r²SCAN gives Ge substituting for Si (site 4 of 4) in TiTaSi4 in Amm2 (12.5% Ge) an a-axis lattice constant of 3.595 Å, a length of lattice vector b of 3.553 Å, a lattice constant c of 13.80 Å, a mean dopant-site bond length (CN = 8) of 2.613 Å and a lattice volume change on a per-atom basis of 1.629 %.

PBE+D3(BJ) predicts that ZrCl<sub>3</sub> in #193 has an a-axis lattice constant of 6.337 Å and a lattice constant c of 6.008 Å. Experimentally, it has a = 6.36 Å (β-TiCl3 type, X-ray diffraction).

PBEsol gives Na<sub>6</sub>TlBi in #166 an a-axis lattice constant of 5.392 Å and a lattice constant c of 26.96 Å.

PBE predicts that La substituting for Ca (6-fold site) in Ca3AsSb in Pmm2 (under -1% of biaxial strain in the (001) plane (on the ordered crystal's own axes), 8.33% La) has an a-axis lattice constant of 4.745 Å, a length of lattice vector b of 5.235 Å, a lattice constant c of 7.314 Å, a mean dopant-site bond length (CN = 6) of 3.332 Å and a lattice volume change on a per-atom basis of 0.389 %.

PBEsol gives CsCl-type VFe an a-axis lattice constant of 2.838 Å, a mass per unit volume of 7.755 g cm⁻³, an average nearest-neighbor distance of 2.458 Å and a min. internuclear distance of 2.458 Å. Measurements on VFe (Pm-3m) find a = 2.91 Å (diffraction).

rev-vdW-DF2 predicts that a substitutional Br impurity at the Te site (site 1 of 4) in WMo<sub>3</sub>S<sub>4</sub>Te<sub>4</sub> in #156 (1 in 12) has an a-axis lattice constant of 3.336 Å, a mean dopant-site bond length (CN = 3) of 2.626 Å and a lattice volume change on a per-atom basis of -0.817 %.

PBEsol predicts that CuInSe<sub>2</sub> in #160 has an a-axis lattice constant of 4.079 Å, a lattice constant c of 20.01 Å, a mass per unit volume of 5.811 g cm⁻³, an average nearest-neighbor distance of 2.450 Å and a min. internuclear distance of 2.388 Å. Experiment gives CuInSe2 (I-42d) a density of 5.75 g/cm³.

r²SCAN predicts that Ti<sub>2</sub>W<sub>2</sub>AlC<sub>3</sub> in #156 has an a-axis lattice constant of 3.047 Å and a lattice constant c of 23.72 Å.

r²SCAN gives an isolated sheet of InSe an a-axis lattice constant of 4.056 Å, a length of lattice vector b of 11.14 Å and a thickness t measured between outermost atomic centres of 3.358 Å.

PBE gives Zr<sub>2</sub>TiMoSi<sub>8</sub> in #3 an a-axis lattice constant of 6.082 Å, a length of lattice vector b of 4.916 Å, a lattice constant c of 6.103 Å, a mass per unit volume of 5.017 g cm⁻³, an average nearest-neighbor distance of 2.564 Å and a ∠(a, c) of the conventional cell of 92.07 deg.

PBEsol gives Ga<sub>2</sub>Al<sub>5</sub>As<sub>7</sub> in #1 an a-axis lattice constant of 5.686 Å, a length of lattice vector b of 6.965 Å and a lattice constant c of 8.992 Å.

LDA gives wolframite-type ScTaO4 in P2/c an a-axis lattice constant of 4.773 Å, a length of lattice vector b of 5.624 Å, a lattice constant c of 5.064 Å, a mass per unit volume of 7.084 g cm⁻³, an average nearest-neighbor distance of 1.945 Å and a ∠(a, c) of the conventional cell of 91.34 deg.